First-principles data

[DFT-LDA] ordered Mg₁.₅Zn₀.₅Si (#224): formation energy from the elements = -0.04 eV per atom
[DFT (r2SCAN)] AgNiIn3 (P3m1): density = 8.555 g/cm3, mean distance to the closest neighbouring atom = 2.702 Å, lattice parameter a = 4.576 Å, c lattice constant = 5.469 Å, average Ag-site bond length (11 nearest neighbors) = 2.911 Å
[HSE06+BSE] COS (#160), at 1.5 GPa: exciton binding energy (lowest direct state) = 3.396 eV, spectral position of the lowest-energy bright exciton = 5.006 eV, index of refraction at 589 nm (excitons included) = 1.866; vs lab value: COS (R3m): refractive index = 1.574 (film, at 670 nm, 50 K, two-angle laser interferometry)
[hybrid DFT (HSE06)] SbSc₂Se (#123) (remark: without LO-TO splitting): highest phonon wavenumber at q = 0 (without LO–TO splitting) = 266 cm-1
[DFT (PBEsol)] Ga₄In₂PSb₅ (#156): atomic volume = 29.1 Å3/atom
[r²SCAN+D3(BJ)] Br₂Cl₄Cs₂InNa (#139): atomic volume = 30.6 Å3/atom
[PET-MAD-S 1.6 (machine-learned potential)] PtS₈Sn₃ (#166): arithmetic mean of the Voigt and Reuss shear moduli = 29.26 GPa, Young's modulus (Voigt–Reuss–Hill average) = 72.74 GPa, stiffness matrix element C11 = 85.19 GPa, stiffness matrix element C12 = 26.10 GPa, stiffness matrix element C13 = 23.99 GPa, stiffness matrix element C33 = 107.4 GPa
[PET-MAD-S 1.6 (machine-learned potential)] Li₂S₂ScSe₂Tl (#1), -2.25% axial strain along [010] at fixed cross-section: minimum optical phonon frequency ω_min at the Γ point (imaginary modes negative) = 63.73 cm-1
[DFT (PBEsol)] AgBiSe₃Sr (#63) (remark: doubtful): hole effective mass (harmonic mean over directions) = 0.364 m_e
[BLYP] CaLuSSe (#160): formation energy from the elements = -1.92 eV per atom
[HSE06+D3(BJ)] Br₂La (#160), ε_biax = -1.2% in the (0001) plane: atomic volume = 31.2 Å3/atom; vs lab value: unstrained Br2La (P63/mmc): volume = 33.71 Å³/atom (diffraction)
[DFT (PBEsol)] In3GaAs4 (Pmm2): atomic volume = 26.7 Å3/atom
[r²SCAN+D3(BJ)-ATM] Ge₂La₂ScZr (#71): atomic volume = 25.4 Å3/atom
[HISS] CaCo2SiSn (I4mm): atomic volume = 16.8 Å3/atom
[DFT (r2SCAN)] AgAs₂Sc₃Se₂ (#115): static dielectric constant ε0 = 10.3
[DFT (PBEsol)] ordered ZnSe₀.₆Te₀.₄ (#44): bulk elastic modulus = 58 GPa
[DFT (r2SCAN)] Ba3PdAs4 (Immm): atomic volume = 30.6 Å3/atom
[optB88-vdW] NbPt₂ (#71), uniaxial strain ∥ [010]: +3%: minimum optical phonon frequency ω_min at the Γ point (imaginary modes negative) = 90.42 cm-1
[DFT (r2SCAN)] Mg₂S₃Te₃Zn₄ (#156), constrained to the Cd₂Zn₄S₃Te₃ lattice: theoretical E_gap = 0.88 eV
[GAM] Al₃Ni₂Ta (#123): minimum optical phonon frequency ω_min at the Γ point (imaginary modes negative) = 116.5 cm-1
[PET-OMAD-S (machine-learned potential)] AuInPd₂ (#139): arithmetic mean of the Voigt and Reuss shear moduli = 44.33 GPa, Young's modulus (Voigt–Reuss–Hill average) = 121.5 GPa, stiffness matrix element C11 = 204.9 GPa, stiffness matrix element C12 = 114.6 GPa, stiffness matrix element C13 = 144.6 GPa, stiffness matrix element C33 = 183.8 GPa
[N12] CuAgGeS2Te (Cm), +3% biaxial strain in the (010) plane, other dimensions held: E_strain = 14.60 meV/atom, average in-plane stress (tensile positive) = 3.521 GPa
[PET-OMat-S (machine-learned potential)] AgGaSn₂ (#123): stiffness matrix element C44 = 12.84 GPa, Poisson's ratio νH in the Hill approximation = 0.382, vL (polycrystal) = 3.057 km s⁻¹, aggregate shear-wave velocity VS = 1.338 km s⁻¹, Debye temperature derived from elastic moduli = 158.2 K
[rVV10] AlSiTe₃ (#12), +1.5% biaxial strain parallel to (001), zero out-of-plane strain: minimum optical phonon frequency ω_min at the Γ point (imaginary modes negative) = 57.95 cm-1
[MACE-MPA-0 (machine-learned potential)] PbTi₂ (#63): atomic volume = 19.0 Å3/atom
[MACE-MPA-0 (machine-learned potential)] Gd3HfO (P-4m2): arithmetic mean of the Voigt and Reuss shear moduli = 42.00 GPa, Young's modulus (Voigt–Reuss–Hill average) = 108.7 GPa, largest normal-mode wavenumber at the simulation cell's Brillouin-zone center = 354.5 cm-1, Poisson's ratio νH in the Hill approximation = 0.294, vL (polycrystal) = 3.883 km s⁻¹, aggregate shear-wave velocity VS = 2.096 km s⁻¹
[hybrid DFT (HSE06)] AlPt₂SbZr₂ (#122): minimum optical phonon frequency ω_min at the Γ point (imaginary modes negative) = 102.4 cm-1
[DFT (r2SCAN)] Ag₄Au₄S₃Se (#8) (remark: doubtful: the cell and its end members may not have kept one structure): enthalpy of mixing ΔH_mix from the P21/m end members AgAuS and AgAuSe = 3.494 meV/atom
[DFT (r2SCAN)] C₂HfSb₂Sc₃ (#156): formation energy from the elements = -0.90 eV per atom
[DFT (r2SCAN)] Ba₂CuO₆Te (#139): maximum atom-resolved spin moment = 0.697 Bohr magnetons
[MS2] MnOsAl (P4/nmm), -2% uniaxial strain along [100]: D(E) averaged from about 0.2 eV below to about 0.2 eV above EF = 0.724 states/eV per atom
[DFT (PBEsol)] AlB4N3P2 (R3m), -1% biaxial strain in the (0001) plane: atomic volume = 8.9 Å3/atom